With r2SCAN meta-GGA, we obtain for MgPt2Zn2 in C2/m, #12 a number of 5d electrons per platinum atom in filled states of 9.4, a mean energy of the filled platinum 5d states measured from the Fermi level of -3.32 eV, a number of 3d electrons per zinc atom in filled states of 10 and a mean energy of the filled zinc 3d states measured from the Fermi level of -7.50 eV. With r2SCAN meta-GGA, we obtain for NaReO4 in I41/a an electron effective mass for density of states calculations of 3.3 m₀, an effective conduction band density of states (300 K) of 1.5e+20 cm⁻³, an energy difference between the first and second conduction bands of 0.24 eV, a m_h* of 4.5 m₀, a DOS effective mass m*_DOS (holes) of 7.6 m₀ and a N_V (300 K) of 5.3e+20 cm⁻³. With r2SCAN+rVV10, we obtain for Ho2MgSe4 in Fd-3m (remark: 4f levels left out) a band-gap shift per unit pressure of -26.5 meV/GPa, a calculated band-gap deformation potential dE_g/d ln V of 1.58 eV, a calculated logarithmic volume derivative of the minimum direct bandgap of 1.58 eV and a bulk modulus (K) of 59.9 GPa. Calculations on Tl6SBr4 in P4/mnc with r2SCAN+rVV10 yield a hole effective mass in the ab plane of 0.94 m₀ and a hole effective mass along the c axis of 0.14 m₀. With r2SCAN meta-GGA, we obtain for BaZnIn in P6_3/mmc, #194 a real part ε_1 of the complex permittivity for 633 nm light of -6.7 and an imaginary relative permittivity (2nk) at 633 nm of 9.5. Calculations on Sc6Si5 in Ibam, #72 with r2SCAN meta-GGA yield a free-carrier plasma energy without interband screening of 1.61 eV, a lowest bare plasma energy over all polarisations of 1.21 eV, a lowest bulk plasmon energy of 15.79 eV, an absorptance averaged over the solar spectrum in the opaque limit of 48 %, a T_lum (film thickness 10 nm) of 24 % and a bandwidth of hyperbolic dispersion of 0.00 eV. With HSE06 hybrid DFT, we obtain for FrAmPo2 in R-3m, #166 a calculated band-gap energy of 0.00 eV. With r2SCAN+rVV10, we obtain for Rb2PaU2Se6 in C2/m, #12 an a-axis hole effective mass of 3.5 m₀ and a hole effective mass along [010] of 3.5 m₀. Calculations on ZrCo2Zn20 in Fd-3m, #227 with r2SCAN meta-GGA yield a zirconium 4d density of states at the Fermi energy per eV per zirconium atom of 0.78, a cobalt 3d density of states at the Fermi energy per eV per cobalt atom of 0.90 and a zinc 3d density of states at the Fermi energy per eV per zinc atom of 0.006. Calculations on Ba2MnPt4Ga3 in P-4m2, #115 with r2SCAN meta-GGA yield a ΔE_f of -0.82 eV atom⁻¹. With r2SCAN+rVV10, we obtain for ordered Ba0.5Ca0.5As in P-62m, #189 a K/μ of 1.95, a P-wave velocity V_P of 4.11 km/s, a sound velocity v_T (shear mode) of 2.27 km/s, an average elastic wave velocity v_m of 2.52 km/s, a Debye temp. of 239 K and a κ_min of 0.49 W m⁻¹ K⁻¹. Calculations on Cs2RbAlAs2 in Ibam, #72 with r2SCAN+rVV10 yield a V_zz(Cs) of -10.6 ×10²¹ V/m², an electric field gradient asymmetry η at the cesium nucleus of 0.93, a Cs NQCC (absolute value) of 0.877 MHz, a highest NQR transition frequency for Cs of 0.170 MHz, a V_zz(Rb) of -10.7 ×10²¹ V/m² and an electric field gradient asymmetry η at the rubidium nucleus of 0.15. With r2SCAN+rVV10, we obtain for Cs2NbI5Br in I4mm, #107 a net magnetization of 0.00 μB/atom. Calculations on Rb3Ce2HfSe6 in C2/m, #12 with r2SCAN+rVV10 yield a mean atoms-in-molecules (AIM) charge on Rb of 0.77 e, a mean atoms-in-molecules (AIM) charge on Ce of 1.74 e, a mean atoms-in-molecules (AIM) charge on Hf of 2.04 e and a mean atoms-in-molecules (AIM) charge on Se of -1.31 e. Calculations on Nb2PdPt3 in Pmm2 with r2SCAN meta-GGA yield a reflectance at a wavelength of 450 nm of 54 %, a reflectance at a wavelength of 550 nm of 54 %, a reflectance at a wavelength of 633 nm of 56 % and a reflectance at a wavelength of 650 nm of 57 %. Calculations on MgPd7Sb2 in I4/mmm, #139 with r2SCAN meta-GGA yield a V_zz(Mg) of -0.08 ×10²¹ V/m², an electric field gradient asymmetry η at the magnesium nucleus of 0.00, a Mg NQCC (absolute value) of 0.370 MHz, a highest NQR transition frequency for Mg of 0.111 MHz, a V_zz(Sb) of -7.94 ×10²¹ V/m² and an electric field gradient asymmetry η at the antimony nucleus of 0.00. Calculations on Nb3Mn8Fe in P3m1, #156 with r2SCAN meta-GGA yield a cell volume per atom of 14.0 Å³ per atom. Calculations on CaLa2YIr in P4/mmm with r2SCAN meta-GGA yield a La–Ir nearest-neighbor distance of 2.83 Å, an Y–Ir nearest-neighbor distance of 2.83 Å and a Ca–Y nearest-neighbor distance of 4.00 Å. Calculations on Ag8Zn4In in C2/m, #12 with r2SCAN meta-GGA yield a bandwidth of hyperbolic dispersion of 0.00 eV and an average interband dielectric loss factor ε″ over the 800–2500 nm band of 35. Calculations on FrAg4Cl7 in Immm, #71 with r2SCAN+rVV10 yield a Drude plasma frequency of 2.14 eV, a root mean square (RMS) electron velocity on the Fermi surface of 2.82 ×10⁵ m/s, a bulk resistivity × electron mean free path of 34.0 ×10⁻¹⁶ Ω m², a plasma frequency along the direction where it is lowest of 0.34 eV, a ħω_p (max) of 3.21 eV and a ρλ along the most favorable axis of 16.6 ×10⁻¹⁶ Ω m². Calculations on hexagonal CrSi2 with r2SCAN meta-GGA yield an elastic modulus c11 of 452 GPa, an elastic modulus c12 of 71.2 GPa, an elastic modulus c13 of 112 GPa, an elastic modulus c33 of 455 GPa and an elastic modulus c44 of 169 GPa. In the lab, it shows a C11 of 372.2 GPa (single crystal), a C12 of 45.3 GPa (single crystal), a C13 of 82.6 GPa (single crystal), a C33 of 385.2 GPa (single crystal) and a C44 of 149.1 GPa (single crystal). With r2SCAN+U, we obtain for CrTiVO6 in P42nm a Curie temperature T_C of 30 K, a mean-field ordering temperature of 40 K, a Curie-Weiss temperature θ_CW of 40 K, an energy width of the spin-wave spectrum of 15 meV, a spin wave stiffness parameter D_sw of 26 meV Å² and an A_ex of 0.35 pJ/m. With r2SCAN meta-GGA, we obtain for CoNiZnAl in F-43m, #216 a lightness in the CIE L*a*b* color space of 79, a CIELAB a* of 2, a CIE b* of 11 and a chroma C* of 11. Calculations on SrPdP2O7 in Imma, #74 with r2SCAN shifted to the HSE06 gap yield a long-wavelength refractive index of 1.76, a clamped-ion dielectric permittivity ε(∞) of 3.11, an index of refraction n for 589 nm light of 1.79, a Δn (long-wavelength limit) of 0.084, a birefringence at a wavelength of 589 nm of 0.096 and a lowest photon energy with direct absorption coefficient α_dir ≥ 1 μm⁻¹ of 4.71 eV.